LuGaO3 in R3c, (11-20) surface, 8.1 Å film | DFT (r2SCAN) | ionization energy 6.7 eV
monoclinic Hf$_2$ZrS$_5$Te in Cm, ultrathin sheet, 1 layer | PBE+D3(BJ) (remark: doubtful) | ionization energy 5.1 eV
LiO$_4$Br, point defect Cl$_{\mathrm{Br}}$ in a sheet, 1 in 4 | DFT (PBE) | ionization energy 8.1 eV
Sn2CGe in P3m1, (11-20) surface, 3.9 Å film | DFT-LDA | ionization energy 4.6 eV
ordered BiSbSe0.5S0.5Te2, 2D sheet | DFT (PBEsol) (remark: doubtful) | ionization energy 5.8 eV
monoclinic ordered Hf$_{0.5}$Zr$_{0.5}$O$_2$ in P2$_1$/c, (001)-oriented surface, 10.8 Å film | HSE06@PBE | ionization energy 7.7 eV
orthorhombic PbGeSSe in Pmn2$_1$, (110)-oriented surface, 7.6 Å film | DFT (PBEsol) | ionization energy 4.3 eV
GaAlNAs in P3m1, (11-20) surface, 5.3 Å film | DFT (PBE) | ionization energy 5.0 eV
Bi4S3Te3 in C2/m, sheet, 1 layer | DFT-LDA | ionization energy 5.8 eV
monoclinic SnPbSTe in Cm, (010)-oriented surface, 8.8 Å film | DFT (PBE) | ionization energy 4.6 eV
w-BN, (10$\bar{1}$0)-oriented surface, 6.6 Å film | DFT (PBEsol) | ionization energy 5.7 eV
monoclinic TiGe$_2$O$_6$ in C2, (001)-oriented surface, 17.3 Å film | revPBE | ionization energy 8.1 eV
InTe in P-6m2, sheet, 2 layers | DFT (PBEsol) | ionization energy 5.1 eV
orthorhombic InI in Cmcm, ultrathin sheet, 2 layers | DFT-LDA | ionization energy 5.0 eV
WMoS4, sheet | rSCAN | ionization energy 6.0 eV
trigonal ordered Ga$_{0.5}$Al$_{0.5}$P in P3m1, (11$\bar{2}$0)-oriented surface, 5.8 Å film | DFT (r2SCAN) | ionization energy 6.0 eV
CdO, (10$\bar{1}$0) thin film, about 12 Å thick | DFT-LDA | ionization energy 5.9 eV
orthorhombic ZrO$_2$ in Pca2$_1$, (100)-oriented surface, 13.1 Å film | rev-vdW-DF2 | ionization energy 7.5 eV
orthorhombic GeS in Pnma, sheet, 2 layers | DFT-LDA | ionization energy 4.8 eV; vs experiment: GeS (orthorhombic (GeS-type, Pnma)): ionisation energy = 5.7 eV (photoemission)
rock-salt SnTe in Fm-3m, (001) surface, 9.4 Å film | hybrid DFT (HSE06) | ionization energy 4.2 eV
Al$_4$C$_2$Si, (11$\bar{2}$0) thin film, about 7 Å thick (on the ordered crystal's own axes), with Ge for the outermost Si | PBE+D3(BJ) | ionization energy 4.2 eV
thorite (ThSiO$_4$), (110)-oriented surface, 10.1 Å film | r2SCAN+SOC | ionization energy 7.3 eV
rhombohedral ScSbSe$_2$Te in R3m, ultrathin sheet, 1 layer | DFT-LDA (remark: doubtful) | ionization energy 5.8 eV
SnGeO4 in P2/c, (001) surface, 7.6 Å film | DFT (r2SCAN) | ionization energy 7.7 eV